palladium iodate (Pd(IO3)2) [Pbca, #61] was studied in r2SCAN+rVV10, where its E_coh equals 3.07 eV atom⁻¹. Within PET-OMAD, Reuss's bound at 300 K, on a structure that the potential relaxed and DFT didn't, V2GeC [P6_3/mmc, #194] is found to have a K_0 of 166 GPa. As measured, it has a bulk modulus of 165 GPa (MAX phase). antimony telluroiodide (SbTeI) [C2/m, #12] was studied in r2SCAN+D3, where its volume equals 36 A^3/atom. As measured, it has a volume of 34.63 Å³/atom (diffraction). perovskite KNiF3 [Pm-3m] was studied in PBE0, where its computed E_g equals 7.0 eV. As measured, it has a band gap of 6.2 eV (cubic perovskite, approximate value). Ru2TiGe [Fm-3m] was studied in r²SCAN, where its computed E_g equals 0.1 eV. Within optB86b-vdW, Mn3Si [Fm-3m] is found to have a m_spin(Mn) of 2.06 μB. Measurements on it find an ordered moment of 0.19 μB (D0_3, for Mn, 4.2 K, B/D sites). Within HSE06, alpha-magnesium hydride [P4_2/mnm, #136] (based on the r2SCAN crystal structure) is found to have a computed E_g of 4.8 eV. Within r2SCAN+rVV10, B2 NiGa [Pm-3m, #221] is found to have an E_coh of 4.35 eV atom⁻¹. Within B3LYP, Pb4(BO3)2(SO4) [P2_1/c, #14] is found to have a computed E_g of 4.6 eV. Experimentally, Pb4(BO3)2(SO4) (P21/c) has a band gap of 4.03 eV (monoclinic). chalcopyrite copper aluminum disulfide was studied in r²SCAN, where its volume equals 18 A^3/atom. Experiment gives CuAlS2 (I-42d) a volume of 18.38 Å³/atom (diffraction). K3Cr2P3S12 [P2_1/c, #14] (r2SCAN+rVV10 optimized structure) was studied in TASK, where its computed E_g^dir equals 1.98 eV. cesium metavanadate (CsVO3) [Pbcm, #57] was studied in r²SCAN, where its lattice constant a equals 5.480 Å, its lattice constant b equals 12.338 Å and its unit-cell parameter c equals 5.795 Å. Measurements on it find a = 5.393, b = 12.249, c = 5.786 Å (diffraction, on the paper's own axes).